Computed values

PdCs2Sb2 in #63 by r2SCAN meta-GGA → calculated direct band gap 1.206 eV
ordered In0.6Ga0.4As0.4Sb0.6 in #119, (100) surface plane, 4.4 Å slab by r2SCAN+rVV10 → surface energy γ 0.52 J m⁻²
CoLaC2 in #9, Mn substituting for Co, on 1 of 8 sublattice sites by GGA-PBEsol (remark: doubtful: the moment doesn't fit the electron count, so bands are partly filled on this k-mesh) → total magnetization of the cell 1.556 Bohr magnetons, maximum site-projected spin moment 1.457 Bohr magnetons
ZnMo2 in #164, (10-10) surface plane, 19.1 Å slab by HSE06 hybrid DFT (remark: doubtful: it includes the strain energy of another functional's geometry) → surface energy γ 3.38 J m⁻²
In4AgY5 in #123 by GGA-PBEsol → volume per atom 25.0 Å³/atom
inverse Heusler CoFe2Ge, (110) surface plane, 4.0 Å slab by r2SCAN meta-GGA → maximum site-projected spin moment 3.016 Bohr magnetons
Sn2Pd4Ca in #140, (101) surface plane, 8.7 Å slab by r2SCAN meta-GGA → mean nearest-neighbour distance 2.690 Å, slab thickness between the outermost nuclei 8.106 Å, shortest interatomic distance 2.608 Å
Cu2Au3Zr3 in #189, Sc substituting for Zr, on 1 of 9 sublattice sites by PET-OMAD-S (machine-learned potential) → ΔE_sub -0.42 eV
ordered MoP1.5As0.5 in #8, (010) surface plane, 6.3 Å slab by r2SCAN meta-GGA → electronic DOS in a window of about ±0.2 eV centered on the Fermi energy 0.772 states/eV per atom
chalcopyrite cadmium germanium diphosphide in #122 by HSE06 hybrid DFT → calculated largest spacing between adjacent energy levels near the Fermi level 1.676 eV, calculated gap between the highest occupied and lowest unoccupied levels 1.676 eV [observed: band gap 1.7 eV (single crystal, absorption edge and electroreflectance)]
HNiOCl in #186 by r2SCAN+rVV10 → formation energy per atom -1.13 eV atom⁻¹
Rh2B, thin film exposing the (001) face, roughly 8 Å in thickness, outermost Rh sites occupied by Ru by optB88-vdW → calculated electronic band gap 0.00 eV
AgScF4 in #14, (010) surface plane, 7.8 Å slab by HSE06 hybrid DFT → calculated direct band gap 4.434 eV
MgAg2SiTe4 in I-42m, (100) surface, 15.7 Å film by GGA-PBEsol → E_vac − E_CBM 4.86 eV
iron digermanide in #140, Ta substituting for Ge, on 1 of 16 sublattice sites by r2SCAN meta-GGA → a-axis lattice constant 5.930 Å, c 4.924 Å, avg. dopant–NN distance (15 neighbors) 2.881 Å, relative variation of the volume per atom 0.507 %
GaRu2La5 in #69, Zn substituting for Ga, on 1 of 4 sublattice sites by GGA-PBEsol → a-axis lattice constant 11.04 Å, lattice parameter b 11.05 Å, c 13.73 Å, avg. dopant–NN distance (10 neighbors) 3.352 Å, relative variation of the volume per atom 0.101 %
Zr2CaTeO8 in #65, P substituting for O (next to 1 Ca, 1 O and 2 Zr), dopant: P, 12.5% by DFT-LDA → total magnetization of the cell 0.999 Bohr magnetons, maximum site-projected spin moment 0.285 Bohr magnetons
MgSnGe2O6 in C2/c, (001) surface, 5.4 Å film by SevenNet-l3i5 (machine-learned potential) → surface energy γ 0.51 J m⁻²
VTi2O6 in #21, Cr substituting for vanadium, on 1 of 4 sublattice sites by HSE06 hybrid DFT → ΔE_sub 2.29 eV
RuPt4Pd in P4/mmm by HSE12 → calculated electronic band gap 0.00 eV
aluminium monoselenide in #186, 2D form, N = 4 layers by rev-vdW-DF2 → valence band maximum below the vacuum level 5.54 eV
Pt2TiSe3Te3 in #156, neutral Ti on the Te site (site 3 of 3), 36-site supercell by r2SCAN+D3(BJ) → electronic DOS in a window of about ±0.4 eV centered on the Fermi energy 0.440 states/eV per atom, spin polarisation near the Fermi level 27.39 %, total magnetization of the cell 0.854 Bohr magnetons, maximum site-projected spin moment 0.298 Bohr magnetons
Ga2GeSe in #122 by HISS → calculated direct band gap 1.442 eV
Au4Ta in #139, (110) surface plane, 4.1 Å slab by HSE12s (remark: doubtful: it includes the strain energy of another functional's geometry) → surface energy γ 1.37 J m⁻²